Computed values

compound & symmetry & case & theory & remark & result & experimental value \\
\hline
ordered Al$_{2}$P$_{0.5}$Sb$_{0.5}$Bi & P3m1, no. 156 & neutral P vacancy defect, 32-atom simulation cell & r2SCAN meta-GGA & - & density of states within about 0.4 eV of the Fermi level 0.139 states/eV per atom & - \\
TaSiAs(100) & P4/nmm, no. 129 & 5.3 Å slab & DFT-LDA & - & work function 4.94 eV & - \\
trirutile-type Ta$_{2}$MgO$_{6}$ & - & - & PBE0@PBE & - & calculated widest gap near the Fermi level 5.436 eV; calculated gap between filled and empty levels 5.436 eV & optical gap 4.28 eV (at an unstated temperature, from the absorption edge in transmission, on a single crystal) \\
NaYbS2 & R-3m & - & r2SCAN meta-GGA & - & lattice constant a 3.893 Å; lattice constant c 19.77 Å; density 4.996 g/cm³; mean distance to the nearest neighbour 2.741 Å; shortest distance between two atoms 2.693 Å & a = 3.904 Å (tabulated as the in-plane octahedron edge) \\
InNa(001) & Fd$\bar{3}$m, no. 227 & 9.3 Å slab & DFT (PBE) & - & density of states within about 0.2 eV of the Fermi level 0.540 states/eV per atom & - \\
zinc-blende ZnSe(110) & F$\bar{4}$3m, no. 216 & 4.0 Å slab & MACE-MPA-0+D3(BJ) (machine-learned potential) & - & surface energy 0.47 J/m2 & surface energy 0.6 J/m² ((110) face, fracture energy, fracture experiments) \\
Mg2AsI & R3m & (11-20) surface, 11.2 Å film & r2SCAN meta-GGA & doubtful: it includes the strain energy of another functional's geometry & surface energy 0.37 J/m2 & - \\
Si2GeC & P63mc & - & SevenNet-0 (machine-learned potential) & doubtful: it relaxed to a cell whose proportions differ from the given one's by over 8% & energy of mixing from SiC and SiGe in the P63mc structure 379.3 meV/atom & - \\
PtSSe & - & sheet & DFT (PBEsol) & - & lattice constant a 3.614 Å; height between the outermost atoms 2.525 Å & - \\
ordered GeSn$_{0.5}$Si$_{1.5}$N$_{4}$ & C2, no. 5 & - & DFT (PBEsol) & - & mean distance from Si to its 4 nearest neighbours 1.763 Å; mean distance from Sn to its 4 nearest neighbours 1.984 Å & - \\
ordered Ga$_{0.5}$Al$_{0.5}$P(11$\bar{2}$0) & P3m1, no. 156 & 5.8 Å slab & DFT (PBEsol) & - & electron affinity 4.55 eV & - \\
WNb$_{4}$CN$_{4}$ & P3m1, no. 156 & substitutional S on the C site, 1/4 substitution & optB88-vdW & doubtful: it includes the strain energy of another functional's geometry & substitution energy -0.14 eV & - \\
BiAgPCl & R3m, no. 160 & isolated sheet, 1L & PET-MAD-S 1.6+D3(BJ) (machine-learned potential) & - & energy of formation -0.14 eV/atom & - \\
hexagonal close-packed Ru(10$\bar{1}$0) & - & 9.4 Å slab & DFT (PBE) & - & density of states within about 0.2 eV of the Fermi level 1.385 states/eV per atom & - \\
NiTeSe(11$\bar{2}$0) & P3m1, no. 156 & 3.7 Å slab & r2SCAN+rVV10 & doubtful: it includes the strain energy of another functional's geometry & surface energy 0.59 J/m2 & - \\
BAs & P6$_{3}$/mmc, no. 194 & isolated sheet, 2 layers thick & HSE06 hybrid DFT & - & calculated smallest direct gap 0.650 eV & bulk BAs (F-43m): smallest direct gap 4.12 eV (298 K, ellipsometry) \\
AlZn$_{2}$Ni$_{3}$ & P4/mmm, no. 123 & - & MACE-MPA-0 (machine-learned potential) & - & shear modulus (Hill average) 41.26 GPa; Young's modulus (Hill average) 112.9 GPa; elastic constant C11 200.4 GPa; elastic constant C12 96.57 GPa; elastic constant C13 140.4 GPa; elastic constant C33 140.5 GPa & - \\
Sn4CuAu3 & P-3m1 & - & PET-MAD-S 1.6 (machine-learned potential) & - & bulk modulus 80 GPa & - \\
Ti3Co3Si2Ge & P-6 & - & MACE-MPA-0 (machine-learned potential) & - & elastic Debye temperature 488.5 K & - \\
SnCa$_{2}$PBr$_{3}$ & P4/mmm, no. 123 & - & MACE-MPA-0 (machine-learned potential) & - & volume 30.2 Å³/atom & - \\
ordered HfS$_{1.2}$Se$_{0.8}$ & P3m1, no. 156 & - & PBE+D3(BJ) & - & lattice constant a 3.651 Å; lattice constant c 29.49 Å & - \\
ordered HgS$_{0.5}$Te$_{0.25}$Se$_{0.25}$ & P$\bar{4}$m2, no. 115 & neutral Se on the Te site, supercell size: 32 atoms, reference: pure elements & revPBE+D3 & doubtful: it includes the strain energy of another functional's geometry & defect formation energy -0.33 eV & - \\
C & R-3m & sheet, 1 layer & rev-vdW-DF2 & - & cleavage energy 0.32 J/m2 & - \\
TiWSi4 & Amm2 & (010) surface, 5.0 Å film & RPBE & - & work function 4.56 eV & - \\
Li4H4SeSO10 & P1 & - & MACE-MPA-0 (machine-learned potential) & - & shear modulus (Hill average) 17.77 GPa; Young's modulus (Hill average) 45.01 GPa; highest zone-centre vibration of the computed cell 3538 cm⁻¹; energy of mixing from Li2H2SeO5 and Li2H2SO5 in the P21 structure 0.552 meV/atom; Poisson's ratio (Hill average) 0.267; longitudinal speed of sound in a polycrystal 5.066 km/s & - \\
TiSe$_{2}$ & - & substitutional Hf on the Ti site in a sheet, 1/12 substitution & GFN1-xTB (tight binding) & - & density of states within about 0.4 eV of the Fermi level 0.951 states/eV per atom & - \\
ordered In$_{0.25}$Al$_{0.75}$(110) & Pmmm, no. 47 & 9.6 Å slab & DFT (PBEsol) & doubtful: it includes the strain energy of another functional's geometry & surface energy 0.66 J/m2 & - \\
rock-salt CaSe(110) & - & 10.5 Å slab & DFT (PBEsol) & - & surface energy 0.89 J/m2 & - \\
NbHfCN & P3m1, no. 156 & - & PW91 & - & density of states within about 0.4 eV of the Fermi level 0.195 states/eV per atom & - \\
ZnNa$_{6}$Ge$_{2}$ & C2/m, no. 12 & - & vdW-DF & doubtful: it includes the strain energy of another functional's geometry & energy of formation -0.15 eV/atom & - \\
KCsO(110) & F$\bar{4}$3m, no. 216 & 11.7 Å slab & MACE-MPA-0 (machine-learned potential) & - & surface energy 0.12 J/m2 & - \\
L10 NiFe & P4/mmm & (101) surface, 16.5 Å film & SevenNet-0 (machine-learned potential) & - & surface energy 1.79 J/m2 & - \\